Simulation summary

With r2SCAN, we obtain for Sc12C5N (C2/m) a mean atomic volume of 17.5 Å3/atom. With r2SCAN, we obtain for ZrTi2Ga5 (I4/mmm) a mean atomic volume of 16.2 Å3/atom. With r2SCANh, we obtain for NaCu11(PO4)4 (Cm) (no spin) a mean atomic volume of 11.7 Å3/atom. With r2SCAN, we obtain for RuCu2Zn5 (I4/mmm) a mean atomic volume of 13.1 Å3/atom. With r2SCAN, we obtain for Th5Si4 (P41212) a mean atomic volume of 25.9 Å3/atom. With r2SCAN+rVV10, we obtain for InGa2Sb3 (Cc) a mean atomic volume of 30.4 Å3/atom. Calculations on SiAs4Se8 (P-4) with r2SCAN+rVV10 yield a mean atomic volume of 27.6 Å3/atom. Calculations on TmFe2Al (Pmma) with r2SCAN yield a mean atomic volume of 16.7 Å3/atom. Calculations on NbPd2Te3 (P21/m) with vdW-DF-cx yield a mean atomic volume of 23.7 Å3/atom. Calculations on Ga3BN4 (Cm) with HSE06 yield a mean atomic volume of 9.9 Å3/atom. With r2SCAN, we obtain for Mn5Pd15B (P4/mmm) a mean atomic volume of 14.7 Å3/atom. Calculations on Pd5Ga3 (Pbam) with PBEsol yield a mean atomic volume of 14.3 Å3/atom. In the lab, Pd5Ga3 (Pbam) shows a volume of 14.35 Å³/atom (diffraction). With r2SCAN+rVV10, we obtain for Zr2B (R-3m) a mean atomic volume of 16.9 Å3/atom. With r2SCAN, we obtain for Zr3W(P2O7)4 (P1) a mean atomic volume of 14.7 Å3/atom. Calculations on aluminum oxyiodide (AlOI) (Pca21) with r2SCAN+rVV10 yield a mean atomic volume of 22.6 Å3/atom. With r2SCAN+rVV10, we obtain for Tl2GeSe3 (P-1) a mean atomic volume of 29.1 Å3/atom. With r2SCAN+rVV10, we obtain for CaSnF6 (R-3) a mean atomic volume of 14.9 Å3/atom. Calculations on Sc3CuAl3Ge2 (P-62m) with r2SCAN+rVV10 yield a mean atomic volume of 17.0 Å3/atom. With r2SCAN, we obtain for La4NiSi5O18 (Pm) a mean atomic volume of 14.4 Å3/atom. With r2SCAN, we obtain for Cr2Ga (I4/mmm) a mean atomic volume of 13.6 Å3/atom. With LDA, we obtain for Th5Pd2 (C2/c) a mean atomic volume of 26.7 Å3/atom. Calculations on Cu7In8GeTe16 (I-4) (no spin) with HSEsol yield a mean atomic volume of 30.4 Å3/atom. Calculations on ThCo (Cmcm) with r2SCAN yield a mean atomic volume of 20.4 Å3/atom. Experimentally, it has a volume of 21.16 Å³/atom (diffraction). With r2SCAN, we obtain for AuP2 (P21/c) a mean atomic volume of 19.1 Å3/atom. With r2SCAN+rVV10, we obtain for CuGaO2 (Pna21) a mean atomic volume of 11.7 Å3/atom. In experiments on it, the volume is 11.90 Å³/atom (293 K, diffraction). With r2SCAN+rVV10, we obtain for LuIn7Se20 (Cm) a mean atomic volume of 27.8 Å3/atom. Calculations on Zr4CuAl (I422) with r2SCAN yield a mean atomic volume of 19.9 Å3/atom. Calculations on Hf7Zr8OsO32 (P1) with r2SCAN yield a mean atomic volume of 11.3 Å3/atom. Calculations on ZrPd6Bi (Fm-3m) with r2SCAN yield a mean atomic volume of 16.6 Å3/atom. With r2SCAN+rVV10, we obtain for CdSn2Te (I-42d) a mean atomic volume of 36.0 Å3/atom. Calculations on Sr2Zn2As3 (C2/m) with r2SCAN yield a mean atomic volume of 24.0 Å3/atom. Experimentally, it has a volume of 23.86 Å³/atom (173 K, diffraction). Calculations on NaGeN (P63mc) with r2SCAN yield a mean atomic volume of 14.1 Å3/atom.